Calculated properties

With DFT (PBE), we obtain for rock-salt PbS (under uniaxial strain of +4.5% in the [110] direction) an E<sub>strain</sub> of 10.13 meV per atom and a uniaxial stress σ (positive in tension) of 2.703 GPa.
Calculations on the Ta-Mo-Co-Ni compound TaMoCo<sub>3</sub>Ni<sub>3</sub> (Pm) ((001) biaxial strain, ε = -2.25%) with DFT (PBEsol) (remark: doubtful) yield a mean density of states in a window of roughly ±0.2 eV centred on E<sub>F</sub> of 0.662 states/eV per atom.
With DFT (PBE), we obtain for Sn<sub>3</sub>Ge<sub>3</sub>N<sub>8</sub> (P-6) ((0001) biaxial strain, ε = +1%) a calculated E<sub>g</sub>^dir of 0.424 eV.
With DFT (PBE), we obtain for NaRuO2 (R-3m) (-1.5% uniaxial strain along [0001]) an average transverse strain of 0.464 %.
Calculations on Al<sub>3</sub>P<sub>2</sub>As (P3m1) with DFT (PBEsol) yield an a-axis lattice constant of 3.918 angstrom, a c lattice constant of 9.596 angstrom, a density ρ of 2.836 g/cm3 and a mean distance to the closest neighbouring atom of 2.382 angstrom.
Calculations on Al2Cu (P-3m1) (+1.5% uniaxial strain along [1-100], other dimensions held) with revPBE (remark: without LO-TO splitting) yield a highest Γ-point phonon frequency of 337 1/cm.
With HSE06@PBE, we obtain for strontianite (SrCO<sub>3</sub>) a calculated E<sub>g</sub>^dir of 6.542 eV.
With DFT (PBEsol), we obtain for rock-salt AlP (Fm-3m) an a-axis lattice constant of 5.034 angstrom, a density ρ of 3.017 g/cm3 and a mean distance to the closest neighbouring atom of 2.517 angstrom. As measured, AlP (cubic, F-43m) has a density of 2.4 g/cm³ (300 K).
Calculations on InGa<sub>2</sub>PAs<sub>2</sub> (Imm2) ((001) biaxial strain, ε = -3%) with rSCAN yield a harmonic average of the effective mass of holes over crystal directions of 0.138 m_0.
With PBE+rVV10L, we obtain for lead zirconium hafnium oxide (Pb<sub>2</sub>ZrHfO<sub>6</sub>) (Amm2) a calculated E<sub>g</sub>^dir of 2.864 eV.
With DFT (PBEsol), we obtain for cadmium mercury zinc sulfide (CdHgZnS<sub>3</sub>) (Imm2) an E<sub>form</sub> of -0.5 eV per atom.
With PBE+D3(BJ), we obtain for Mo2S3Te (P3m1) a density ρ of 6.132 g/cm3, a mean distance to the closest neighbouring atom of 2.458 angstrom, an a-axis lattice constant of 3.230 angstrom, a c lattice constant of 12.46 angstrom and a mean first-shell distance at the Mo site of 2.411 angstrom.
Calculations on β-Si<sub>3</sub>N<sub>4</sub> (at a pressure of 4 GPa, P63 starting geometry) with GFN1-xTB (tight binding) yield a calculated E<sub>g</sub>^dir of 5.332 eV. Experiment gives Si3N4 (c (cubic), Fd-3m) at ambient pressure a band gap of 4.8 eV.
Calculations on cadmium cobalt oxide (CdCo<sub>5</sub>O<sub>6</sub>) (P3m1) (at 8 GPa) with DFT (PBE) (remark: doubtful) yield a magnetization M of 1.2 μB per atom.
With vdW-DF-cx, we obtain for a sheet of InSe (-0.5% biaxial strain in its plane) an E<sub>strain</sub> of 0.421 meV per atom and an avg. in-plane σ<sub>2D</sub> (tension > 0) of -0.354 N/m.
With DFT-LDA, we obtain for TiSi (Cmmm) (at 7.5 GPa) (remark: without LO-TO splitting) a highest Γ-point phonon frequency of 398 1/cm.
Calculations on an ultrathin sheet of iridium oxide (IrO<sub>2</sub>) with r2SCAN+SOC yield a work function φ of 6.6 eV.
With DFT (PBE), we obtain for Pb3Sn2Se2Te3 (I4mm) (+3% uniaxial strain along [110], other dimensions held) an average electron effective mass of 0.50 m_0.
Calculations on lanthanum yttrium aluminum oxide (La<sub>2</sub>YAlO<sub>6</sub>) (P3m1) with HSE06@PBE yield a calculated E<sub>g</sub>^dir of 4.418 eV.
With DFT (PBE), we obtain for barium strontium niobium oxide (BaSrNb<sub>2</sub>O<sub>6</sub>) (Fm-3m) an E<sub>form</sub> of -2.8 eV per atom.
Calculations on an ultrathin sheet of Al<sub>2</sub>SeS (biaxially strained in plane by +6%) with DFT (PBEsol) yield an E<sub>strain</sub> of 56.95 meV per atom and an avg. in-plane σ<sub>2D</sub> (tension > 0) of 4.720 N/m.
Calculations on vanadium tantalum silicide (VTaSi<sub>2</sub>) (Pmmm) with DFT (PBE) yield a speed of sound (shear waves, polycrystal) of 3.170 km s⁻¹ and a Debye temperature (elastic) of 432.8 K.
With rigid-ion Morse (force field), we obtain for tetragonal BaTiO<sub>3</sub> (P4mm) (at 8 GPa) (remark: without LO-TO splitting) a highest Γ-point phonon frequency of 684 1/cm. When BaTiO3 (P4mm) at ambient pressure is measured, the highest zone-centre phonon is 515 cm⁻¹ (single crystal, Raman).
Calculations on hexagonal diamond Sn with DFT (PBE) yield a cell volume per atom of 37 Å3/atom. When Sn (I41/amd) is measured, the volume is 27.05 Å³/atom (diffraction).
With rev-vdW-DF2, we obtain for MoReTe4 (P-6m2) an E<sub>form</sub> of 0.0 eV per atom.
With DFT (PBE), we obtain for lithium barium iodide (Li<sub>2</sub>BaI<sub>4</sub>) (P-42m) (remark: doubtful) a harmonic average of the effective mass of holes over crystal directions of 2.896 m_0.
Calculations on 2H-LiNbS<sub>2</sub> (P6<sub>3</sub>/mmc) with CHGNet 0.3.0 (machine-learned potential) yield a cell volume per atom of 16 Å3/atom. Experimentally, it has a volume of 15.49 Å³/atom (diffraction).
Calculations on strontium titanium niobium selenide (Sr<sub>2</sub>TiNbSe<sub>6</sub>) (P-3m1) (in the Ba<sub>2</sub>TiNbSe<sub>6</sub> lattice) with r2SCAN meta-GGA yield a density of states at the Fermi energy of 0.123 states/eV per atom.
With r2SCAN meta-GGA, we obtain for LiAuB<sub>2</sub>C<sub>2</sub> (P-3m1) a cell volume per atom of 11 Å3/atom.
With PW91, we obtain for lithium scandium cobalt hydride (LiScCoH<sub>5</sub>) (P4/nmm) (remark: doubtful: the gap is so narrow that the bands may be inverted) an average electron effective mass of 0.49 m_0.
With r2SCAN meta-GGA, we obtain for a sheet of Mo2SeTe3 (-0.5% uniaxial strain along a shortest lattice vector) (remark: doubtful) an EA of 4.0 eV.
With PET-OMat-S (machine-learned potential), we obtain for cadmium mercury zinc selenide (Cd<sub>3</sub>Hg<sub>3</sub>Zn<sub>2</sub>Se<sub>8</sub>) (Cmm2) a cell volume per atom of 29 Å3/atom.